Task: estimate the DFT-HSE06 result for Li₈ON₂ in No. 166.
Answer: calculated band gap 3.3 eV

Task: estimate the DFT-r2SCAN result for AgPt₃O₆ in No. 65.
Answer: calculated band gap 0.0 eV

Task: estimate the DFT-HSE06 result for (NS2)(AsF6) in C2/m.
Answer: calculated band gap 2.9 eV

Q: What does DFT-PBE give for ZrTaOs2Si2 in Pmn21?
A: The calculated band gap is 0.0 eV.

Task: estimate the DFT-r2SCAN result for YThW₂N₆ in No. 121.
Answer: calculated band gap 0.0 eV

Task: estimate the DFT-HSE06 result for Y₃PS₃ in No. 161.
Answer: calculated band gap 1.6 eV

Q: What does DFT-r2SCAN give for Gd₂Cu₆P₅ in No. 139?
A: The calculated band gap is 0.0 eV.

Task: estimate the DFT-HSE06 result for Ra₂BaTeO₆ in No. 12.
Answer: calculated band gap 4.9 eV

Task: estimate the r²SCAN+U+rVV10 result for FeHPO₄ in No. 4.
Answer: calculated band gap 3.4 eV

Q: What does DFT-r2SCAN give for RhP₂O₇ in No. 4?
A: The calculated band gap is 0.5 eV.

Q: What does r²SCAN+rVV10 give for silicon arsenide (SiAs) in No. 164?
A: The calculated band gap is 0.6 eV.
In experiments on SiAs (C2/m), the band gap is 1.45 eV (powder, diffuse reflectance).

Q: What does DFT-r2SCAN give for Li₅NdCu₂ in No. 65 (remark: 4f levels left out)?
A: The calculated band gap is 0.0 eV.

Task: estimate the DFT-HSE06 result for KSi₃O₂N₃ in No. 146.
Answer: calculated band gap 5.9 eV

Q: What does DFT-HSE06 give for Mn4FeBe7 in P-3m1?
A: The calculated band gap is 0.0 eV.

Task: estimate the DFT-HSE06 result for barium hexaselenohypodiphosphate (Ba₂P₂Se₆) in No. 14.
Answer: calculated band gap 3.1 eV

Task: estimate the DFT-HSE06 result for Sr₂RhNbO₆ in No. 11.
Answer: calculated band gap 2.3 eV

Task: estimate the DFT-HSE06 result for montroydite (HgO) in Pnma.
Answer: calculated band gap 2.5 eV
Experiment gives HgO (Pnma) a band gap of 2.2 eV.

Task: estimate the DFT-HSE06 result for CsRbKTe₃ in No. 38.
Answer: calculated band gap 1.2 eV

Q: What does DFT-HSE06 give for silver indium tungstate (AgInW₂O₈) in No. 13?
A: The calculated band gap is 3.8 eV.
As measured, AgInW2O8 (P2/c) has a band gap of 3.12 eV (nanostructure, UV-vis diffuse reflectance).

Q: What does DFT-PBE give for Na₂Gd₂MgS₅ in No. 63?
A: The calculated band gap is 2.0 eV.

Task: estimate the HSEsol result for Li₂CdGeSe₄ in No. 111.
Answer: calculated band gap 1.7 eV
In experiments on Li2CdGeSe4 (orthorhombic), the band gap is 2.5 eV.

Task: estimate the DFT-r2SCAN result for RbKPd₂F₆ in No. 225.
Answer: calculated band gap 1.9 eV

Q: What does DFT-HSE06 give for CaVHO2 in P4/mmm?
A: The calculated band gap is 2.0 eV.

Q: What does DFT-r2SCAN give for CaZnFe2O6 in R3?
A: The calculated band gap is 0.5 eV.

Q: What does DFT-r2SCAN give for MnFeCo4AlSi in P4/mmm?
A: The calculated band gap is 0.0 eV.

Q: What does DFT-HSE06 give for Ge₂RuI₆ in No. 12?
A: The calculated band gap is 1.3 eV.

Task: estimate the DFT-HSE06 result for BaLaAgSe3 in Cmcm.
Answer: calculated band gap 2.3 eV

Task: estimate the DFT-PBE result for CaLa₂C in No. 166.
Answer: calculated band gap 0.0 eV

Q: What does DFT-HSE06 give for RbBi in P21/c?
A: The calculated band gap is 0.8 eV.

Task: estimate the r²SCAN+rVV10 result for thorium tritelluride (ThTe₃) in No. 11.
Answer: calculated band gap 0.7 eV

Task: estimate the DFT-r2SCAN result for Cu2GeTe3 in Imm2.
Answer: calculated band gap 0.0 eV

Task: estimate the DFT-HSE06 result for Li₃H(NH₂)₂ in No. 5.
Answer: calculated band gap 5.6 eV